Simulation summary

K3O2Rb (space group P-4m2, No. 115); B1WC; theoretical band gap: 2.90 eV
BeGeSb2 (space group I-42d); PBEsol; volume: 25.0 Å³ per atom
hexagonal zinc selenide; r2SCAN; lowest optical phonon at the zone centre (negative if imaginary): 54.63 cm⁻¹; mean electronic relative permittivity: 6.298; long-wavelength refractive index (mean over directions): 2.510 [measured: ZnSe (F-43m): refractive index 2.61 (at 600 nm, CVD material); ZnSe (cubic, F-43m): electronic permittivity 5.9]
Cl4I2InNa3 (space group P-1, No. 2); PET-OMAD-S+D3(BJ) (machine-learned potential); lowest optical phonon at the zone centre (negative if imaginary): 39.99 cm⁻¹
H3LiOS (space group C2/m, No. 12); r2SCAN; mean electron effective mass: 0.52 electron masses
Al4As5Ga (space group R3m, No. 160); r2SCAN (remark: doubtful); mean electron effective mass: 0.33 electron masses
CuPt-ordered AsGa2Sb (space group R3m, No. 160); PBEsol; lowest optical phonon at the zone centre (negative if imaginary): 48.04 cm⁻¹; mean lattice thermal conductivity at 300 K: 19.88 W/(m K); lattice thermal conductivity across the c axis at 300 K: 20.76 W/(m K); lattice thermal conductivity along the c axis at 300 K: 18.12 W/(m K); mean lattice thermal conductivity at 300 K with a single isotope of each element: 20.26 W/(m K)
LuAuSi (space group P63mc), on the lattice of LaAuSi; HISS+SOC (remark: doubtful); density of states within about 0.2 eV of the Fermi level: 0.364 states/eV per atom
I2Pb2Te (space group R-3m, No. 166); r2SCAN+rVV10; theoretical band gap: 1.78 eV
HfMgN2 (space group I41/amd, No. 141); LDA; theoretical smallest direct gap: 0.669 eV
tantalum phosphide (space group I41md, No. 109); PBEsol; volume: 15.5 Å³ per atom
Al2Co3W (space group P4/mmm, No. 123); HSE06; theoretical band gap: 0.00 eV
GeO6Pt2 (space group C2/m, No. 12); rVV10; shear modulus (Hill average): 48.39 GPa; Young's modulus (Hill average): 121.6 GPa; Poisson's ratio (Hill average): 0.256
In2NiPd (space group P4/mmm, No. 123); AM05; formation energy: -0.32 eV per atom
CaMgAu2Si (space group I-4m2); r2SCAN; volume: 20.5 Å³ per atom
strontium indate (space group Pnma, No. 62), +1.2% uniaxial deformation along [001]; r2SCAN; lattice constant a: 9.812 Å; lattice constant b: 3.266 Å; lattice constant c: 11.67 Å; density: 6.772 g/cm³; mean distance to the nearest neighbour: 2.232 Å; shortest distance from In to its first shell of neighbours: 2.162 Å [measured: SrIn2O4 (Pnma): a = 9.809, b = 3.265, c = 11.449 Å (diffraction, on the paper's own axes)]
Co2HfSi2 (space group I4/mmm, No. 139); PBEsol; density of states within about 0.2 eV of the Fermi level: 0.503 states/eV per atom; Drude plasma energy (mean over directions): 4.492 eV; Drude plasma energy (in the basal plane): 3.745 eV; Drude plasma energy (along c): 5.699 eV; resistivity times mean free path, ρλ (mean over directions): 12.14 10⁻¹⁶ Ω m²; resistivity times mean free path, ρλ (in the basal plane): 16.13 10⁻¹⁶ Ω m²
2H-tungsten ditelluride (space group P63/mmc, No. 194); r2SCAN+rVV10 (remark: doubtful: two programs disagree under rev-vdW-DF2); density: 9.405 g/cm³; lattice constant c: 14.24 Å [measured: WTe2 (Pmn21): density 9.43 g/cm³]
FeMnO3 (space group R3, No. 146); PBEsol; formation energy: -1.48 eV per atom
AgBiCd (space group C2/m, No. 12), constrained to the AgZnBi lattice; PBEsol; lowest optical phonon at the zone centre (negative if imaginary): 36.64 cm⁻¹
AgBiCl8Cr2 (space group I422, No. 97); PBEsol (remark: not the ground state; doubtful: two programs disagree under PBEsol); largest spin moment on one atom: 3.426 μB
AgRuScY (space group P4mm, No. 99); PBEsol; elastic Debye temperature: 292.7 K
CdMgP4Si2 (space group I-4, No. 82); r2SCAN; lattice constant a: 5.697 Å; lattice constant c: 10.35 Å; density: 3.132 g/cm³; mean distance to the nearest neighbour: 2.327 Å
PtTi2W (space group P4/mmm, No. 123); AM05; density of states within about 0.2 eV of the Fermi level: 0.612 states/eV per atom; mean Fermi velocity: 3.984 10⁵ m/s
YScAg2Ge2 (space group P3m1); AM05; density of states within about 0.2 eV of the Fermi level: 0.190 states/eV per atom
MnGa (space group Pm-3m); HSE06; volume: 16.4 Å³ per atom
CaIn2O4 (space group Fd-3m), -2.4% biaxial strain in the (001) plane; DD-RSH-CAM; theoretical smallest direct gap: 4.993 eV [measured: unstrained CaIn2O4 (Pnma): band gap 3.2 eV (powder, approximate, RuO2-loaded photocatalyst)]
BaMg2Se3 (space group Immm, No. 71); PBEsol; highest zone-centre vibration of the computed cell: 285.2 cm⁻¹
Ge2MgO7Zn4 (space group R3m, No. 160); PBEsol; hole mass (harmonic mean over directions): 2.807 m_e
Ga5N4Sb (space group Imm2, No. 44); TASK; density of states within about 0.2 eV of the Fermi level: 0.094 states/eV per atom
RaCd2Sb2 (space group P-3m1), at 4 GPa; HSE06; volume: 31.2 Å³ per atom
BaMgAl (space group I4/mmm), +2% uniaxial strain along [110], other dimensions held; PET-OMAD-S (machine-learned potential); lowest optical phonon at the zone centre (negative if imaginary): 63.21 cm⁻¹